Computed values

* NbMnSi in P-62m: DFT-PBEsol lattice constant a 6.365 Å, lattice constant c 3.436 Å, density 7.270 g/cm³, mean distance to the nearest neighbour 2.436 Å, shortest distance from Nb to its first shell of neighbours 2.579 Å, longest distance from Nb to its first shell of neighbours 2.852 Å [measured: a = 6.416, c = 3.553 Å (diffraction)]
* MoSnNb$_2$S$_8$, 2D form, uniaxially strained by +1.6% along a shortest lattice vector: DFT-PBE lattice constant a 6.959 Å, lattice constant b 11.60 Å, mean distance to the nearest neighbour 2.465 Å, height between the outermost atoms 3.175 Å, shortest distance from Mo to its first shell of neighbours 2.421 Å, longest distance from Mo to its first shell of neighbours 2.479 Å
* PdPtSe$_2$S$_2$ in P2$_1$, under uniaxial strain of +3% in the [100] direction: rev-vdW-DF2 lattice constant a 5.797 Å, lattice constant c 5.736 Å, density 6.898 g/cm³, mean distance to the nearest neighbour 2.313 Å, shortest distance from Pd to its first shell of neighbours 2.350 Å, longest distance from Pd to its first shell of neighbours 2.503 Å
* LiMnOF2 in C2/c: PBE+U lattice constant a 9.704 Å, lattice constant b 8.890 Å, lattice constant c 5.305 Å, β of the conventional cell 98.90 °
* SnSSe in Cm, biaxially strained by -1.6% in the (001) plane: PBE+D3(BJ) lattice constant a 12.79 Å, lattice constant b 7.386 Å, lattice constant c 6.011 Å, density 5.374 g/cm³, mean distance to the nearest neighbour 2.621 Å, shortest distance from S to its first shell of neighbours 2.582 Å
* NaLaTi$_2$O$_6$ (sodium lanthanum titanate) in P4/mmm: DFT-PBEsol lattice constant a 3.851 Å, lattice constant c 7.793 Å, density 5.082 g/cm³, mean distance to the nearest neighbour 2.076 Å
* Si$_2$As$_3$PO$_{14}$ in P1, biaxially strained by +2% in the (001) plane: DFT-PBEsol lattice constant a 4.584 Å, lattice constant b 6.622 Å, lattice constant c 7.291 Å, density 4.157 g/cm³, mean distance to the nearest neighbour 1.665 Å, shortest distance from Si to its first shell of neighbours 1.775 Å
* Cs$_4$As$_3$Cl$_3$ in Cm, biaxially strained by -2% in the (001) plane: DFT (r2SCAN) lattice constant a 10.13 Å, lattice constant b 8.841 Å, lattice constant c 9.614 Å, density 3.476 g/cm³, mean distance to the nearest neighbour 3.068 Å, shortest distance from Cl to its first shell of neighbours 3.344 Å
* NaCl-type tin antimonide, under uniaxial strain of -2% in the [111] direction: DFT-PBE lattice constant a 6.174 Å, density 6.790 g/cm³, mean distance to the nearest neighbour 3.087 Å, shortest distance from Sn to its first shell of neighbours 3.087 Å, longest distance from Sn to its first shell of neighbours 3.087 Å [measured: unstrained SnSb (B1, Fm-3m): density = 6.94 g/cm³; unstrained SnSb (Fm-3m): a = 6.13 Å (diffraction)]
* ordered NiSi$_{0.25}$Ge$_{0.75}$ in Pm, under uniaxial strain of +2% in the [010] direction: DFT (r2SCAN) lattice constant a 5.247 Å, lattice constant b 3.463 Å, lattice constant c 5.725 Å, density 7.673 g/cm³, mean distance to the nearest neighbour 2.311 Å, shortest distance from Ge to its first shell of neighbours 2.321 Å
* SnO (tin monoxide), 2D form: DFT (r2SCAN) lattice constant a 3.777 Å, mean distance to the nearest neighbour 2.225 Å, height between the outermost atoms 2.354 Å
* Zn$_2$MgO$_3$ in Cc: DFT-PBEsol lattice constant a 9.740 Å, lattice constant b 5.623 Å, lattice constant c 6.141 Å, density 4.741 g/cm³, mean distance to the nearest neighbour 1.969 Å, β of the conventional cell 122.2 °
* trigonal indium sulfide in P$\bar{3}$m1: PBE+D3(BJ) lattice constant a 3.808 Å, lattice constant c 8.955 Å, density 4.812 g/cm³, mean distance to the nearest neighbour 2.581 Å, shortest distance from S to its first shell of neighbours 2.520 Å, longest distance from S to its first shell of neighbours 2.828 Å [measured: a = 3.8, c = 9.04 Å (P-3m1), density = 4.75 g/cm³ (γ, layered, stabilised with As)]
* In$_2$Ag in R3m, 0.5 GPa: DFT-PBE lattice constant a 3.409 Å, lattice constant c 21.03 Å, density 7.943 g/cm³, mean distance to the nearest neighbour 2.963 Å, shortest distance from In to its first shell of neighbours 2.961 Å, longest distance from In to its first shell of neighbours 3.409 Å
* NiCo$_3$Si$_8$ in R$\bar{3}$m, biaxially strained by +2% in the (0001) plane: DFT-PBE lattice constant a 3.870 Å, lattice constant c 36.76 Å, density 4.809 g/cm³, mean distance to the nearest neighbour 2.310 Å, shortest distance from Si to its first shell of neighbours 2.277 Å, longest distance from Si to its first shell of neighbours 2.750 Å
* LaCuOS in P4/nmm, -1% biaxial strain in the (001) plane: DFT-PBEsol lattice constant a 3.897 Å, lattice constant c 8.473 Å, density 6.467 g/cm³, mean distance to the nearest neighbour 2.354 Å, shortest distance from S to its first shell of neighbours 2.376 Å, longest distance from S to its first shell of neighbours 2.376 Å [measured: unstrained LaCuOS (P4/nmm): a = 3.996, c = 8.517 Å (powder, X-ray diffraction); unstrained LaCuOS (P4/nmm): density = 6.14 g/cm³ (measured density)]
* W$_4$Nb in Fmmm, under uniaxial strain of -3% in the [010] direction: DFT-PBEsol lattice constant a 3.194 Å, lattice constant b 4.351 Å, lattice constant c 22.79 Å, density 17.37 g/cm³, mean distance to the nearest neighbour 2.699 Å, shortest distance from Nb to its first shell of neighbours 2.699 Å
* AlGaNP in Pmc2$_1$: DFT-PBEsol lattice constant a 3.505 Å, lattice constant b 6.039 Å, lattice constant c 5.686 Å, density 3.910 g/cm³, mean distance to the nearest neighbour 2.041 Å
* WTe$_2$ (tungsten ditelluride), 2D form, uniaxial ΔL/L$_0$ = +3% along the in-plane direction orthogonal to a shortest lattice vector: DFT-PBEsol lattice constant a 3.376 Å, lattice constant b 6.428 Å, mean distance to the nearest neighbour 2.726 Å, height between the outermost atoms 4.131 Å, shortest distance from W to its first shell of neighbours 2.684 Å, longest distance from W to its first shell of neighbours 2.868 Å
* AlGa$_5$N$_6$ in P31m: DFT-PBE lattice constant a 5.546 Å, lattice constant c 5.210 Å, density 5.498 g/cm³, mean distance to the nearest neighbour 1.940 Å, shortest distance from N to its first shell of neighbours 1.905 Å, longest distance from N to its first shell of neighbours 1.978 Å
* RhRu$_2$ in C2/c, under uniaxial strain of -2.4% in the [001] direction: DFT (r2SCAN) lattice constant a 8.097 Å, lattice constant b 4.715 Å, lattice constant c 4.954 Å, density 12.53 g/cm³, mean distance to the nearest neighbour 2.600 Å, shortest distance from Ru to its first shell of neighbours 2.599 Å
* ordered AlP$_{0.5}$Sb$_{0.5}$ in R3m, biaxially strained by +1% in the (0001) plane: DFT-PBE lattice constant a 4.181 Å, lattice constant c 20.29 Å, density 3.352 g/cm³, mean distance to the nearest neighbour 2.477 Å, shortest distance from Al to its first shell of neighbours 2.390 Å, longest distance from Al to its first shell of neighbours 2.679 Å
* rutile titanium dioxide in P4$_2$/mnm, biaxially strained by +1% in the (001) plane: DFT-PBEsol lattice constant a 4.640 Å, lattice constant c 2.924 Å, density 4.212 g/cm³, mean distance to the nearest neighbour 1.944 Å, shortest distance from O to its first shell of neighbours 1.944 Å, longest distance from O to its first shell of neighbours 2.000 Å [measured: unstrained TiO2 (rutile, P42/mnm): a = 4.589, c = 2.958 Å (ceramic, 298 K, XRD Rietveld refinement), density = 4.2 g/cm³ (293 K)]
* ordered Si$_{0.5}$Ge$_{0.5}$ in Cm, under uniaxial strain of -1.2% in the [010] direction: DFT-PBEsol lattice constant a 20.42 Å, lattice constant b 3.885 Å, lattice constant c 5.579 Å, density 3.926 g/cm³, mean distance to the nearest neighbour 2.379 Å, shortest distance from Ge to its first shell of neighbours 2.393 Å
* ScLaSi$_2$O$_7$ in C2, biaxially strained by -2% in the (001) plane: DFT-PBE lattice constant a 6.832 Å, lattice constant b 8.716 Å, lattice constant c 4.815 Å, density 4.139 g/cm³, mean distance to the nearest neighbour 1.741 Å, shortest distance from Sc to its first shell of neighbours 2.064 Å
* PdPtCo$_2$ in Cmmm: DFT-PBE lattice constant a 5.361 Å, lattice constant b 7.456 Å, lattice constant c 2.679 Å, density 13.01 g/cm³, mean distance to the nearest neighbour 2.658 Å
* WTiN$_2$ in P$\bar{6}$m2, 4 GPa: DFT (r2SCAN) lattice constant a 2.859 Å, lattice constant c 5.475 Å, density 11.13 g/cm³, mean distance to the nearest neighbour 2.129 Å
* WS$_2$ (tungsten disulfide) in P6$_3$/mmc, biaxially strained by -2.4% in the (0001) plane: PBE+D3(BJ) lattice constant a 3.078 Å, lattice constant c 12.23 Å, density 8.208 g/cm³, mean distance to the nearest neighbour 2.393 Å, shortest distance from W to its first shell of neighbours 2.393 Å, longest distance from W to its first shell of neighbours 2.393 Å [measured: unstrained WS2 (2H, P63/mmc): a = 3.153, c = 12.323 Å (X-ray diffraction); unstrained WS2 (molybdenite, P63/mmc): density = 7.7325 g/cm³ (299 K, X-ray diffraction)]
* chalcopyrite silver gallium sulfide in I$\bar{4}$2d, biaxially strained by +2% in the (001) plane: DFT-PBE lattice constant a 5.887 Å, lattice constant c 10.32 Å, density 4.490 g/cm³, mean distance to the nearest neighbour 2.388 Å, shortest distance from Ag to its first shell of neighbours 2.588 Å, longest distance from Ag to its first shell of neighbours 2.588 Å [measured: unstrained AgGaS2 (chalcopyrite, I-42d): a = 5.75 Å (300 K), density = 4.7 g/cm³ (298 K)]
* ordered SrZr$_{0.5}$Ti$_{0.5}$O$_3$ in P4/mmm: DFT-PBEsol lattice constant a 4.031 Å, lattice constant c 7.994 Å, density 5.245 g/cm³, mean distance to the nearest neighbour 2.131 Å
* Bi$_2$TaSbO$_{10}$ in P4mm, 1.5 GPa: DFT-PBEsol lattice constant a 5.438 Å, lattice constant c 9.632 Å, density 5.134 g/cm³, mean distance to the nearest neighbour 1.945 Å, shortest distance from O to its first shell of neighbours 1.814 Å, longest distance from O to its first shell of neighbours 2.021 Å
* ordered Sb$_2$S$_{1.5}$Te$_{1.5}$ in C2/m: PBE+D3(BJ) lattice constant a 20.14 Å, lattice constant b 4.073 Å, lattice constant c 6.905 Å, density 5.683 g/cm³, mean distance to the nearest neighbour 2.770 Å, β of the conventional cell 94.47 °